Benchmark for Ba(NO2)2·H2O (P65)

### C33
| source | value | notes |
|---|---|---|
| experiment | 29.9 GPa | single crystal |
| DFT-r2SCAN | 33 GPa | calculated |

### Volume
| source | value | notes |
|---|---|---|
| experiment | 12.93 Å³/atom | diffraction |
| DFT-r2SCAN | 12.76 Å³/atom | calculated |

### C13
| source | value | notes |
|---|---|---|
| experiment | 17.8 GPa | single crystal |
| DFT-r2SCAN | 16.5 GPa | calculated |